First-principles data

1. Pd6InSb (P-6m2, no. 187): MS2 (remark: doubtful: it includes the strain energy of another functional's geometry) E_f -0.46 eV/atom
2. Li2ThGeSe4 (P2/m, no. 10), with the lattice vectors of Li2ThSnSe4: DFT-r2SCAN average nearest-neighbor distance 2.906 Å, average nearest-neighbor distance at the 6-coordinate Ge site 2.905 Å
3. Ge2Sn4SiC (Amm2, no. 38): DFT-HSE06 (remark: doubtful: the cell and its end members may not have kept one structure) mixing energy relative to Ge2Si5C and Ge2Sn5C in the Amm2 structure 9.779 meV atom⁻¹
4. FeCo3 (R-3m, no. 166): DFT-PBEsol DOS near E_F (about ±0.2 eV) 1.122 states/eV per atom, average Fermi velocity 2.914 10⁵ m/s, spin polarization near E_F -47.03 %, maximum local spin moment 2.211 μ_B
5. FeRh2In (P4/mmm), at 12 GPa: DFT-HSE06 DOS near E_F (about ±0.2 eV) 0.177 states/eV per atom, spin polarization near E_F 36.39 %, maximum local spin moment 3.717 μ_B
6. HfSn2SiO8 (I-4m2): DFT-PBEsol conduction-band effective mass 0.31 m_e
7. A15 trivanadium silicide (Pm-3n, no. 223), +1.6% axial strain in the [111] direction: DFT-PBEsol volume 12.6 Å^3/atom [experiment: unstrained V3Si (Pm-3n): volume = 13.03 Å³/atom (diffraction)]
8. Fr2NaBiH2F4 (I4/mmm, no. 139): DFT-PBEsol volume 19.6 Å^3/atom
9. Ti2BiSbAs2 (Cm): DFT (LDA) volume 18.9 Å^3/atom
10. Rb2Cd2SnTe4 (C2/m): mTASK (remark: doubtful) conduction-band effective mass 0.35 m_e
11. SrPt4O8 (R-3m): DFT-HSE06 volume 15.7 Å^3/atom
12. Y2NiAg (Amm2, no. 38), [001], [100] shear strain component = +4.5%: DFT-PBEsol lowest optical phonon frequency at Γ (imaginary shown as negative) 96.55 cm-1